When FeNaO2 (C2/m) is calculated with r2SCAN, the atomic volume is 11 Å3/atom. Experimentally, FeNaO2 (Pna21) has a volume of 13.60 Å³/atom (diffraction). When SeTeTi (P-6m2) is calculated with rev-vdW-DF2, the atomic volume is 24 Å3/atom. We ran optB88-vdW on TaWS4 (P-6m2) and found that its atomic volume is 19 Å3/atom. We ran SevenNet-0 (machine-learned potential) on CrHfN3Ti (P3m1) (+1% biaxial strain in the (0001) plane) and found that its atomic volume is 10 Å3/atom. When ordered Si0.375Ge0.625 (P-43m) (+0.5% biaxial strain in the (001) plane) is calculated with Tersoff (force field), the atomic volume is 22 Å3/atom. When ordered AlAs0.5Sb0.5 (R3m) is calculated with PBEsol, the atomic volume is 26 Å3/atom. When Ba2NbSnO6 (P4/mmm) is calculated with MACE-MPA-0 (machine-learned potential), the atomic volume is 15 Å3/atom. When MoRuTaW (F-43m) (+3% biaxial strain in the (001) plane) is calculated with PBEsol, the atomic volume is 16 Å3/atom. We ran MACE-MPA-0 (machine-learned potential) on eskolaite (Cr2O3) (-1.5% uniaxial strain along [0001]) and found that its atomic volume is 10 Å3/atom. In experiments on unstrained Cr2O3 (R-3c), the volume is 9.66 Å³/atom (diffraction). We ran PBE on Ga6PS4Sb (C2/m) and found that its atomic volume is 19 Å3/atom. We ran PET-OMAD-S (machine-learned potential) on HfMo2Si6 (C222) and found that its atomic volume is 14 Å3/atom. When AsGaInN (P3m1) is calculated with PBEsol, the atomic volume is 19 Å3/atom.